Computed values

HSE06@PBE predicts that the (010) surface of SrSnO2 (P21/m) (4.4 Å film) has an ionization energy of 5.12 eV.
PBEsol predicts that Mg4S3Te (Pm, No. 6) has a calculated maximum bandgap in the neighbourhood of the Fermi energy of 1.979 eV and a calculated E_gap (HOMO-LUMO) of 1.979 eV.
MACE-MPA-0 (machine-learned potential) gives PtFeLaSi2 (I-4m2, No. 119) an atomic volume of 17.4 Å³ per atom.
LDA gives the Mg2Cl3Br (11-20) surface (P-6m2, No. 187) (4.3 Å film) an ionization energy of 7.04 eV.
MACE-MPA-0 (machine-learned potential) predicts that the Ga3PAsSb (11-20) surface (P3m1, No. 156) (8.0 Å film) has a γ_surf of 0.47 J m-2.
PBEsol gives the chalcopyrite AlAgTe2 (110) surface (11.0 Å film) (remark: doubtful: it includes the strain energy of another functional's geometry) a γ_surf of 0.32 J m-2.
LDA gives the (100) surface of SrSi (Cmcm) (7.1 Å film) a density of states N(E) averaged over approximately EF ± 0.2 eV of 0.757 states/eV per atom.
HSE06 predicts that Be substituting for B in zinc-blende BP (F-43m) (1 in 27) has a calculated maximum bandgap in the neighbourhood of the Fermi energy of 1.804 eV and a calculated E_gap (HOMO-LUMO) of 0.000 eV. In the lab, undoped BP (F-43m) shows a band gap of 2.0 eV (300 K).
r2SCAN predicts that ScGa2AlO6 (R3) has an atomic volume of 9.8 Å³ per atom.
PBE+D3(BJ) gives a Sb-for-Sn substitution (Sb(Sn)) in SnGeO4 (Pmn21, No. 31) (1 in 4) (remark: doubtful: it includes the strain energy of another functional's geometry) a substitution energy of 1.57 eV.
PBEsol gives a Si-for-Al substitution (Si(Al)) in Al4SbAs3 (P-42m, No. 111) (under +1.5% of biaxial strain in the (001) plane, 12.5% Si) a calculated E_gap (HOMO-LUMO) of 0.000 eV.
vdW-DF gives a K-for-Ba substitution (K(Ba)) (site 1 of 2) in Ti2HfBa3O9 (Pmm2, No. 25) (1 in 6) (remark: doubtful) a cell spin magnetic moment of 0.000 Bohr magnetons and a max. atomic spin moment ms of 0.000 Bohr magnetons.
PBEsol predicts that the (100) surface of Tl2NiSnTe4 (I-42m) (8.4 Å film) has a total magnetic moment per atom of 0.21 μ_B/atom.
PBE gives a slab cut parallel to the (0001) plane of Ti (about 9 Å thick, with Ag for the outermost Ti) an average nearest-neighbour interatomic distance of 2.820 angstrom, a thickness t measured between outermost atomic centres of 6.837 angstrom and a dNN between a substituted site and the rest of the film of 2.879 angstrom.
PW91 predicts that Pt (Fm-3m, No. 225) has an atomic volume of 15.7 Å³ per atom. In the lab, Pt (Fm-3m) shows a volume of 15.09 Å³/atom (diffraction).
LDA predicts that the Al2InAs2Sb (100) surface (Imm2, No. 44) (8.4 Å film) has an ionization energy of 5.06 eV.